Simulation summary

- AlN₂Sc (P3m1), under uniaxial strain of -2.25% in the [112̄0] direction: DD-PBE0 calculated energy gap 4.41 eV
- NbSi2C3 (I-4m2): r2SCAN meta-GGA calculated energy gap 0.00 eV
- BaCaTe2 (P4/mmm), on the lattice of SrCaTe2: mTASK calculated energy gap 2.82 eV
- BaO₄Sr₃ (Pm3̄m): HISS calculated energy gap 4.57 eV
- PtSiTi (F4̄3m), P = 6 GPa: DD-r2SCANH calculated energy gap 1.43 eV
- CdInLi₂ (F4̄3m), keeping the Li₂IrIn lattice: HSE06 hybrid DFT calculated energy gap 0.00 eV
- AuNSr₂ (R3m): HSE06 hybrid DFT calculated energy gap 1.25 eV
- AlInPSb (Pmm2), P = 0.5 GPa: GLLB-SC calculated energy gap 0.71 eV
- O₅Ti₄ (I4/m): HSE06 hybrid DFT calculated energy gap 0.00 eV
- S₃Ti (Cmcm), (010) in-plane biaxial strain of -1.5%: HSEsol calculated energy gap 0.88 eV [measured: unstrained S3Ti (P21/m): band gap = 0.9 eV (77 K, photocurrent spectroscopy)]
- AlTi₂ (I4/mmm): HISS+SOC calculated energy gap 0.00 eV
- RbK2I3 (P-3m1): SCAN calculated energy gap 4.40 eV